With TM, we obtain for VSnS<sub>3</sub>Se in P3m1 a density of states N(E) averaged over approximately E<sub>F</sub> ± 0.4 eV of 0.440 states/eV per atom, a degree of spin polarisation around E<sub>F</sub> of 18.13 % and a maximum site-projected spin moment of 1.214 μB. Calculations on LiCu<sub>7</sub>O<sub>4</sub> in C2/m with r2SCAN meta-GGA (remark: doubtful) yield a directionally averaged hole effective mass (harmonic mean) of 0.527 m_0. Calculations on Ni<sub>2</sub>SiO<sub>4</sub> spinel (biaxial ε<sub>∥</sub> = +3%, (001) plane) with HSE06 hybrid DFT yield a maximum site-projected spin moment of 1.722 μB. Experiment gives unstrained Ni2SiO4 (Pnma) an ordered moment of 2.03 μB (for Ni, 2 K, neutron powder diffraction). Calculations on LiO<sub>2</sub>Br in P4<sub>2</sub>/ncm (in the unit cell of LiO<sub>2</sub>Cl) with rev-vdW-DF2 yield a calculated E<sub>g</sub>^dir of 1.083 eV. With rVV10, we obtain for C<sub>7</sub>H<sub>11</sub>NO<sub>5</sub> in P-1 (uniaxially strained by -2% along [010]) a volume of 8.6 A^3/atom. In experiments on unstrained C7H11NO5 (P-1), the volume is 9.05 Å³/atom (295 K, diffraction). Calculations on LaFeO<sub>3</sub> in R-3c with DFT-LDA yield a density of states N(E) averaged over approximately E<sub>F</sub> ± 0.2 eV of 0.633 states/eV per atom, a degree of spin polarisation around E<sub>F</sub> of -68.11 % and a maximum site-projected spin moment of 2.390 μB. As measured, LaFeO3 (Pnma) has an ordered moment of 4.6 μB (for Fe). With MACE-MPA-0+D3(BJ) (machine-learned potential), we obtain for ordered LaYO<sub>2</sub>I<sub>1.5</sub>Br<sub>0.5</sub> in I4mm (remark: without LO-TO splitting) a highest optical phonon frequency at Γ of 538 cm^-1. Calculations on AuGa<sub>2</sub>PSe<sub>2</sub> in I-4m2 with GGA-PBEsol yield a formation energy per atom of -0.30 eV atom⁻¹. With PBEsol+U, we obtain for PuF<sub>3</sub> in P6<sub>3</sub>/mmc (uniaxially strained by +2.4% along [11-20]) a magnetic moment of 1.25 μB/atom. Calculations on ordered CuIn<sub>0.5</sub>Al<sub>0.5</sub>Se<sub>2</sub> in C2 with GGA-PBEsol yield a volume of 22.7 A^3/atom. With PET-OMat-S (machine-learned potential), we obtain for FeAg<sub>9</sub>Zn<sub>2</sub> in P4/mmm an arithmetic mean of the Voigt and Reuss shear moduli of 22.22 GPa, a Hill-averaged Young's modulus of 61.63 GPa, a single-crystal elastic constant C11 of 105.1 GPa, a single-crystal elastic constant C12 of 81.81 GPa, a single-crystal elastic constant C13 of 85.01 GPa and a single-crystal elastic constant C33 of 103.9 GPa. With HSE06 hybrid DFT, we obtain for TiCu2Al in P4/mmm a density of states N(E) averaged over approximately E<sub>F</sub> ± 0.2 eV of 0.377 states/eV per atom, a degree of spin polarisation around E<sub>F</sub> of 3.92 %, an arithmetic mean of the Voigt and Reuss shear moduli of 78.32 GPa, a Hill-averaged Young's modulus of 194.4 GPa, a single-crystal elastic constant C11 of 217.8 GPa and a single-crystal elastic constant C13 of 90.78 GPa. With r2SCAN meta-GGA, we obtain for Sr2PtO4 in Cmmm a directionally averaged hole effective mass (harmonic mean) of 1.491 m_0, an arithmetic mean of the Voigt and Reuss shear moduli of 45.62 GPa, a Hill-averaged Young's modulus of 118.5 GPa, a Poisson's ratio from the Hill-averaged bulk and shear moduli of 0.299 and a polycrystalline longitudinal sound velocity of 5.115 km s⁻¹. With DFT-LDA, we obtain for CdAsP in C2 (remark: doubtful: it includes the strain energy of another functional's geometry) a formation energy per atom of 0.11 eV atom⁻¹. Calculations on NbMnAl in P6<sub>3</sub>/mmc with GGA-PBEsol yield a mass density of 6.606 g/cm3, a mean nearest-neighbour distance of 2.567 Å, a lattice constant a of 4.392 Å, a lattice parameter c of 5.262 Å and an Al-site bond length averaged over the 11 nearest neighbours of 2.728 Å. With r2SCAN meta-GGA, we obtain for MnAu<sub>2</sub> in C2/m an Au-site bond length averaged over the 12 nearest neighbours of 2.886 Å. Calculations on BaVNiP<sub>2</sub> in I-4m2 (biaxial ε<sub>∥</sub> = -1%, (001) plane) with MACE-MPA-0 (machine-learned potential) yield an E<sub>strain</sub> of 1.490 meV/atom and a ⟨σ<sub>∥</sub>⟩ (tension positive) of -1.238 GPa. With HSE06 hybrid DFT, we obtain for KAu<sub>2</sub>PSe<sub>4</sub> in I222 a calculated E<sub>g</sub>^dir of 2.162 eV and a directionally averaged hole effective mass (harmonic mean) of 0.619 m_0. Calculations on Hf<sub>2</sub>TiCrN<sub>4</sub> in Cmmm with r2SCAN meta-GGA (remark: doubtful) yield a density of states N(E) averaged over approximately E<sub>F</sub> ± 0.4 eV of 0.461 states/eV per atom, a degree of spin polarisation around E<sub>F</sub> of 8.91 % and a maximum site-projected spin moment of 2.625 μB. Calculations on Pt<sub>2</sub>PdFe<sub>3</sub> in P3m1 with HSE06 hybrid DFT yield a density of states N(E) averaged over approximately E<sub>F</sub> ± 0.2 eV of 0.469 states/eV per atom, a degree of spin polarisation around E<sub>F</sub> of -43.97 % and a maximum site-projected spin moment of 3.500 μB. Calculations on Ga<sub>9</sub>SnBi<sub>2</sub> in P4/mmm with GGA-PBEsol yield a formation energy per atom of 0.07 eV atom⁻¹. Calculations on CaSiN<sub>2</sub> in P4/nmm with r2SCAN meta-GGA yield a median energy of optical transitions of 8.437 eV. With optPBE-vdW, we obtain for SrCrO2 in P4/mmm (+1% biaxial strain in the (100) plane) a maximum site-projected spin moment of 3.072 μB, an E<sub>strain</sub> of 1.716 meV/atom and a ⟨σ<sub>∥</sub>⟩ (tension positive) of 2.174 GPa. With GGA-PBEsol, we obtain for BaPtSi<sub>3</sub> in I4mm (biaxial ε<sub>∥</sub> = -3%, (001) plane) a density of states N(E) averaged over approximately E<sub>F</sub> ± 0.2 eV of 0.293 states/eV per atom, an E<sub>strain</sub> of 22.00 meV/atom and a ⟨σ<sub>∥</sub>⟩ (tension positive) of -6.385 GPa.